DFT results

Task: estimate the PET-OMat-S (machine-learned potential) result for TiNbRu4NiAl3 (Amm2).
Answer: bulk modulus 195 GPa

Q: What does PET-MAD-S 1.6 (machine-learned potential) give for wurtzite boron monophosphide?
A: The bulk modulus is 168 GPa.
In the lab, BP (zinc blende, F-43m) shows a bulk modulus of 174 GPa (powder, 300 K, XRD in diamond anvil cell).

Task: estimate the SevenNet-l3i5 (machine-learned potential) result for Ru (ruthenium metal) (Fm$\bar{3}$m).
Answer: bulk modulus 318 GPa
In the lab, Ru (P63/mmc) shows a bulk modulus of 320.8 GPa (298 K, isothermal).

Task: estimate the PET-OMat-S (machine-learned potential) result for Ca$_3$NbO$_4$ (Pm$\bar{3}$m).
Answer: bulk modulus 104 GPa

Task: estimate the DFT-PBEsol result for AlPO$_4$ (aluminum orthophosphate) (I$\bar{4}$).
Answer: bulk modulus 19 GPa
As measured, AlPO4 (berlinite, P3121) has a bulk modulus of 29.3 GPa (298 K, adiabatic, constant electric field).

Task: estimate the DFT-PBE result for cubic perovskite SrTaO$_3$ (Pm$\bar{3}$m).
Answer: bulk modulus 184 GPa

Task: estimate the MACE-MPA-0 (machine-learned potential) result for Ca2TiSnO6 (Pmm2) (remark: doubtful: the cell is unstable against strain in DFT).
Answer: bulk modulus 102 GPa

Task: estimate the DFT-PBE result for ordered Sn$_{0.5}$Ge$_{0.5}$O$_2$ (Cmmm).
Answer: bulk modulus 173 GPa

Task: estimate the DFT-PBEsol result for fluorite-type AuGa$_2$.
Answer: bulk modulus 87 GPa

Q: What does rVV10 give for Ti$_2$CTe$_2$ (I4/mmm)?
A: The bulk modulus is 46 GPa.

Task: estimate the DFT-PBE result for ScBN$_2$ (P4/mmm).
Answer: bulk modulus 200 GPa

Task: estimate the RPBE result for BaCa$_2$PbSe (P4/mmm).
Answer: bulk modulus 25 GPa

Task: estimate the PET-OMat-S (machine-learned potential) result for NiSi (nickel monosilicide) (P2$_1$3) (constrained to the RuSi lattice).
Answer: bulk modulus 49 GPa
When unstrained NiSi (P213) is measured, the bulk modulus is 161 GPa (powder, diamond anvil cell XRD at room temperature).

Task: estimate the PET-OMAD-S (machine-learned potential) result for Mg$_2$HgSeTe$_2$ (I$\bar{4}$m2) (constrained to the Cd$_2$HgSeTe$_2$ lattice).
Answer: bulk modulus 34 GPa

Task: estimate the DFT-PBEsol result for SnZrSi$_2$O$_8$ (I$\bar{4}$m2).
Answer: bulk modulus 209 GPa

Q: What does DFT-PBEsol give for YCu2Er (Fm-3m) (on the lattice of YCu2In)?
A: The bulk modulus is 120 GPa.

Task: estimate the DFT-r2SCAN result for AuAl (R$\bar{3}$m).
Answer: bulk modulus 114 GPa

Task: estimate the DFT-PBEsol result for ordered Mg$_{1.5}$Cd$_{0.5}$NI (Cmm2).
Answer: bulk modulus 56 GPa

Q: What does DFT (LDA) give for rocksalt scandium monoantimonide?
A: The bulk modulus is 77 GPa.
As measured, ScSb (Fm-3m) has a bulk modulus of 58 GPa (powder, synchrotron X-ray diffraction under pressure).

Task: estimate the MACE-MPA-0 (machine-learned potential) result for ordered CrZr$_{0.5}$Ti$_{0.5}$N$_2$ (Pmm2).
Answer: bulk modulus 210 GPa

Q: What does PET-OMat-S+D3(BJ) (machine-learned potential) give for CuIn$_5$S$_4$Se$_4$ (Cmm2)?
A: The bulk modulus is 35 GPa.

Task: estimate the MACE-MPA-0 (machine-learned potential) result for ordered Sn$_{0.25}$Si$_{0.75}$O$_2$ (Immm).
Answer: bulk modulus 248 GPa

Task: estimate the GFN1-xTB (tight binding) result for SnSi$_2$Ge$_3$ (C222).
Answer: bulk modulus 74 GPa

Task: estimate the PET-OMat-S (machine-learned potential) result for KCuNbN$_2$ (P$\bar{4}$m2).
Answer: bulk modulus 55 GPa